Computed values

Bi3Au2 (space group C2/c) by r2SCAN+rVV10 -> cell volume per atom 27.5 Å3/atom
Sn2Ni3Sr (space group C2/m) by DFT (r2SCAN) -> cell volume per atom 19.9 Å3/atom
IrLiF5 (space group C2/c) by DFT (r2SCAN) -> cell volume per atom 12.9 Å3/atom
NdAlGe2O7 (space group P21/c) by DFT (r2SCAN) -> cell volume per atom 12.2 Å3/atom
C9H10EuNO12 (space group P-1) by r2SCAN+rVV10 -> cell volume per atom 9.9 Å3/atom
Pd3CoGe4 (space group Pm) by DFT (r2SCAN) -> cell volume per atom 15.3 Å3/atom
Co3La (space group R-3m) by DFT (r2SCAN) -> cell volume per atom 18.1 Å3/atom
Rb2KScBr6 (space group C2/m) by r2SCAN+rVV10 -> cell volume per atom 35.2 Å3/atom
MgNiGa (space group Imma) by DFT (r2SCAN) -> cell volume per atom 14.4 Å3/atom
MnBaKO4 (space group Pnma) by r2SCAN+U -> cell volume per atom 16.6 Å3/atom
AgNiCaGe2 (space group I-4m2) by DFT (r2SCAN) -> cell volume per atom 18.3 Å3/atom
USc3Rb3Se8 (space group R-3m) by r2SCAN+rVV10 -> cell volume per atom 29.4 Å3/atom
Hf2Ni2Rh4B (space group I4/mmm) by DFT (r2SCAN) -> cell volume per atom 13.4 Å3/atom
LiH3F4 (space group R-3c) by DFT (r2SCAN) -> cell volume per atom 8.1 Å3/atom
Pd3Hf (space group Pm-3m) by DFT (r2SCAN) -> cell volume per atom 15.8 Å3/atom [experiment: Pd3Hf (P63/mmc): volume = 15.57 Å³/atom (diffraction)]
RbZnNiCl6 (space group C2) by r2SCAN+U+rVV10 -> cell volume per atom 26.7 Å3/atom
CsUCl4 (space group C2/c) by r2SCAN+U -> cell volume per atom 35.3 Å3/atom
In3ZnMg4Ba2 (space group P-4m2) by DFT (r2SCAN) -> cell volume per atom 29.2 Å3/atom
Ba3Zn4Ge4 (space group Immm) by DFT (r2SCAN) -> cell volume per atom 24.7 Å3/atom
PdTiHf4 (space group P4/mmm) by DFT (r2SCAN) -> cell volume per atom 20.1 Å3/atom
Ag4NaF5 (space group I4/m) by DFT (r2SCAN) -> cell volume per atom 13.7 Å3/atom
Ba3Cu4Sb4 (space group C2/m) by r2SCAN+rVV10 -> cell volume per atom 26.3 Å3/atom
InZn2Mg6 (space group Immm) by DFT (r2SCAN) -> cell volume per atom 20.8 Å3/atom
PuKRb2Cl6 (space group P2_1/c) by r2SCAN+rVV10 -> cell volume per atom 32.7 Å3/atom
YMg4Zn (space group Pmma) by DFT (r2SCAN) -> cell volume per atom 22.7 Å3/atom
WO8P2 (space group P2_1/c) by DFT (r2SCAN) -> cell volume per atom 14.7 Å3/atom
Pu2F5 (space group C2/c) by DFT (r2SCAN) -> cell volume per atom 14.7 Å3/atom
Sn4RhSc (space group I4/mcm) by DFT (r2SCAN) -> cell volume per atom 22.7 Å3/atom
Mg8PdIn2 (space group Immm) by DFT (r2SCAN) -> cell volume per atom 21.4 Å3/atom
MnLuTlSe3 (space group Cmcm) by r2SCAN+rVV10 -> cell volume per atom 26.0 Å3/atom
Zn4HfMg (space group P6/mmm) by DFT (r2SCAN) -> cell volume per atom 16.5 Å3/atom
FeMnSc (space group Imma) by DFT (r2SCAN) -> cell volume per atom 15.5 Å3/atom